DFT results

Calculations on a neutral W-on-S antisite in 2H-WS2 in P63/mmc (24-atom cell, W-rich) with r2SCAN meta-GGA (remark: doubtful: it includes the strain energy of another functional's geometry) yield a ΔEf of 5.1 eV.
With r2SCAN meta-GGA, we obtain for rock salt HfC (remark: doubtful: it includes the strain energy of another functional's geometry) an enthalpy of formation of -1.1 eV atom⁻¹. Experimentally, it has a formation enthalpy of -226 kJ/mol, or -1.17 eV/atom (298 K).
Calculations on Ti substituting for Hf (TiHf) in HfZrC in Pmn21 (1 in 8) with DFT-LDA yield a ΔE_sub of 0.2 eV.
Calculations on Si3GeSn2 in Imm2 with r2SCAN meta-GGA yield a hole eff. mass (directional harmonic avg.) of 0.129 m₀.
Calculations on Pb substituting for In (site 2 of 3) in In3Al2N5 in R3m (1 in 12) with AM05 (remark: doubtful: it includes the strain energy of another functional's geometry) yield a ΔE_sub of 2.2 eV.
Calculations on a Nb2O5(010) slab in Pmmn (13.0 Å film) with MACE-MPA-0 (machine-learned potential) yield a surface energy σ of 0.7 J m-2.
With DFT (PBEsol), we obtain for Al3In3S7 in Pm a DOS within ~0.4 eV of EF of 0.143 states/eV per atom.
With DFT (PBEsol), we obtain for CsOs2O6 in I41/amd a DOS within ~0.4 eV of EF of 0.634 states/eV per atom.
Calculations on a Ga5As2Sb3(11-20) slab in R3m (6.3 Å film) with DFT (PBEsol) yield a surface energy σ of 0.6 J m-2.
With r2SCAN+rVV10, we obtain for the (010) surface of RuNi3N in C2/m (8.9 Å film) an E_vac − EF of 5.0 eV.
Calculations on Sn2GeSe6 in R-3 with PET-OMAD-S+D3(BJ) (machine-learned potential) yield an isotropic shear modulus μ (Hill approximation) of 18.77 GPa, a Hill Young's modulus EH of 50.06 GPa, an elastic tensor component C11 of 112.0 GPa, an elastic tensor component C12 of 44.14 GPa, an elastic tensor component C13 of 39.97 GPa and an elastic tensor component C33 of 43.41 GPa.
With DFT (PBEsol), we obtain for neutral C at an interstitial site (C_{i}) in θ-TaN in P-6m2 (under -1% of biaxial strain in the (0001) plane, 36-atom cell) a DOS within ~0.4 eV of EF of 0.128 states/eV per atom.
Calculations on a beta-Si3N4(0001) slab (5.9 Å film) with DFT (PBEsol) (remark: doubtful: it includes the strain energy of another functional's geometry) yield a surface energy σ of 2.8 J m-2. In experiments on Si3N4 (phase not stated), the mean surface energy is 1.8 J/m² (clean powder).
With DFT (PBEsol), we obtain for a PtNiGe2(010) slab in P21/m (7.2 Å film) an E_vac − EF of 4.8 eV.
With DFT (PBEsol), we obtain for Sn6Ge8Si5C in Pm a Sn3Ge4Si3–Sn3Ge4C3 mixing energy (R3m endmembers as reference) of 8.995 meV per atom.
With PBE+D3(BJ), we obtain for a sheet of MoSSe in P-3m1 (1 layer) an energy of cleavage of 0.5 J m-2.
With MACE-MPA-0 (machine-learned potential), we obtain for CeCu2Ge2 in I4/mmm a mean atomic volume of 18 Å^3/atom.
Calculations on P substituting for Si (site 3 of 3) in Ge5Si3 in P3m1 (1 in 12) with HSE06 hybrid DFT (remark: doubtful) yield a total spin moment per cell of 0.459 μB and a largest local magnetic moment (spin contribution) of 0.019 μB.
Calculations on MgZnO2 in P-6m2 with HSE06@PBE yield a theoretical lowest direct bandgap of 3.685 eV. In the lab, MgZnO2 (alloy, P63mc) shows a band gap of 4.5 eV (film).
Calculations on Al substituting for Si (AlSi) (site 5 of 6) in Ge2Si3 in R3m (1 in 24) with DFT (PBE) yield a unit-cell parameter a of 3.952 angstrom, a unit cell dimension c of 48.56 angstrom, a mean distance between the dopant and its 4 nearest neighbours of 2.459 angstrom and a relative change in mean atomic volume of 0.540 %.
Calculations on WMo3Se3Te5 in Pm with r2SCAN+rVV10 yield a DOS within ~0.4 eV of EF of 0.276 states/eV per atom.
With DFT-LDA, we obtain for GeBiSbTe4 in R3m (remark: doubtful: the gap is so narrow that the bands may be inverted) an electron effective mass m* of 0.12 m₀.
Calculations on a ScInAl2N4(11-20) slab in P3m1 (8.3 Å film) with B3LYP yield a theoretical bandgap energy of 2.8 eV.
Calculations on a W3Mo2(110) slab in C2/m (12.6 Å film) with DFT (PBEsol) yield an E_vac − EF of 4.3 eV.